Simulation summary

DFT-HSE06 gives La3B2C2N2 (C2/m) a calculated energy band gap of 0.0 eV.
mTASK predicts that Fe2Co9Cu (P4/mmm) has a magnetic moment per atom of 1.9 Bohr magnetons per atom.
DFT (LDA) gives BaCuPb2 (Cmcm) an average DOS within approximately ±0.2 eV of the Fermi level of 0.488 states/eV per atom.
DFT-r2SCAN predicts that SrNiPb2 (Cmcm) (at 4.5 GPa) has a d_max from Sr to its first coordination shell of 3.832 Å and a (V − V0)/V0 of -6.981 %.
PET-MAD-S 1.6+D3(BJ) (machine-learned potential) gives ZnN6 (C2) (-1% biaxial strain in the (001) plane) a volume of 14 A^3/atom.
DFT-r2SCAN predicts that CsRb2AsO4 (I-42m) (remark: doubtful) has a hole conductivity effective mass (directional harmonic mean) of 4.121 m_e.
r2SCAN+D3(BJ) gives C6H4S4 (P2_1/c) (at 4.5 GPa) a volume of 11 A^3/atom. In experiments on C6H4S4 (P21/c) at ambient pressure, the volume is 13.96 Å³/atom (150 K, diffraction).
DFT-r2SCAN predicts that Ca2AlGaN2 (I-4m2) has a volume of 16 A^3/atom.
DFT (LDA) predicts that neptunium diarsenide (P4/nmm) has a formation enthalpy of -0.4 eV atom⁻¹.
DFT-r2SCAN gives Ti4CrN4 (I4/m) (+1.2% biaxial strain in the (001) plane) a volume of 10 A^3/atom.
DFT-PBEsol gives Ca2MgGeN (P4/mmm) (remark: without LO-TO splitting) an ω_max(Γ) of 637 cm^-1.
PET-OMat-S (machine-learned potential) predicts that iron(III) sulfide (P-31c) has a volume of 14 A^3/atom.